Computed values

Within WC, wurtzite zinc oxide (10-10) in P6_3mc, hexagonal (thickness t = 11.4 Å) is found to have an ionization potential (IP) of 5.76 eV. Experimentally, it has an ionisation energy of 7.82 eV ((10-10) face).
Within GGA-PBE, ordered SnS1.5Te0.5 (1 1 0) in Imm2, orthorhombic (thickness t = 10.9 Å) is found to have an ionization potential (IP) of 5.53 eV.
brannerite cadmium metavanadate (0 1 0) (thickness t = 3.5 Å) was studied in GGA-PBE, where its ionization potential (IP) equals 7.63 eV.
A sheet of Re3Se4Cl in P-1 (2 layers) was studied in DFT-LDA, where its ionization potential (IP) equals 6.45 eV.
A two-dimensional structure of HfPt3Se4Te4 in P3m1, trigonal (number of layers: 2) was studied in DFT-LDA (remark: doubtful), where its ionization potential (IP) equals 5.61 eV.
ordered Ga0.5Al0.5N (11-20) in P3m1, trigonal (thickness t = 9.4 Å) was studied in PBE+D3, where its ionization potential (IP) equals 5.79 eV.
A slab cut parallel to the (110) plane of InP (indium phosphide) (about 12 Å thick, with antimony in place of the outermost phosphorus) was studied in GGA-PBE, where its ionization potential (IP) equals 4.20 eV.
Within DFT-LDA, zinc-blende ZnS (1 1 0) (thickness t = 9.5 Å) is found to have an ionization potential (IP) of 6.27 eV. Measurements on it find an ionisation energy of 7.5 eV ((110) face, photoemission).
Within GGA-PBE, Ge2Si3Sn (11-20) in P3m1, trigonal (slab thickness 8.1 Å, H-passivated) is found to have an ionization potential (IP) of 4.60 eV.
Within HSE, the (11-20) face of KLuF4 (potassium lutetium tetrafluoride) in R-3m, rhombohedral (thickness t = 7.8 Å) is found to have an ionization potential (IP) of 9.33 eV.
The (11-20) surface of MgZnTe2 in R3m (8.8 Å film) was studied in GGA-PBEsol, where its ionization potential (IP) equals 5.55 eV.
Within r²SCAN+D3(BJ), a two-dimensional structure of MgO4Sn3 in I4mm, tetragonal (1 monolayer) (remark: doubtful) is found to have an ionization potential (IP) of 5.64 eV.
ordered Sc0.5In0.5N (11-20) in R-3m, rhombohedral (thickness t = 9.9 Å) was studied in GGA-PBE, where its ionization potential (IP) equals 4.26 eV.
Within GGA-PBE, the (010) surface of InGaS3 in Cm (7.7 Å film) is found to have an ionization potential (IP) of 6.33 eV.
Within HSE, a sheet of 2H-WTe2 in P63/mmc (3 layers) is found to have an ionization potential (IP) of 4.96 eV.
Within PBEsol+D3(BJ), the (11-20) surface of AlBN2 in R3m (5.7 Å film) is found to have an ionization potential (IP) of 5.34 eV.
Within DFT-LDA, ordered Ge0.25Si0.75 (11-20) in P3m1, trigonal (slab thickness 7.7 Å, H-passivated) is found to have an ionization potential (IP) of 4.95 eV.
HfO4Sn (1 0 0) in Cmmm, orthorhombic (thickness t = 10.1 Å) was studied in GGA-PBEsol, where its ionization potential (IP) equals 7.29 eV.
anti-CdCl2-type cesium oxide (11-20) in R-3m, rhombohedral (thickness t = 10.3 Å) was studied in SCAN, where its ionization potential (IP) equals 2.19 eV.
Within GGA-PBE, Al3As2Sb (1 0 0) in Imm2, orthorhombic (thickness t = 10.3 Å) is found to have an ionization potential (IP) of 5.15 eV.
Within HSE, the (11-20) surface of PbSb2O6-type SrSb2O6 in P-31m (5.4 Å film) is found to have an ionization potential (IP) of 7.81 eV.
ordered AlP0.5As0.25Sb0.25 (11-20) in R3m, rhombohedral (thickness t = 8.1 Å) was studied in r²SCAN+D3(BJ), where its ionization potential (IP) equals 5.40 eV.
The (10-10) surface of wurtzite GaN in P63mc (5.6 Å film) was studied in PBE0@PBE, where its ionization potential (IP) equals 6.95 eV. In experiments on GaN (P63mc), the ionisation energy is 7.5 eV (p-type; sum of electron affinity and band gap).
A two-dimensional structure of MoO3 (molybdenum trioxide) was studied in HSE06@PBE, where its ionization potential (IP) equals 9.58 eV.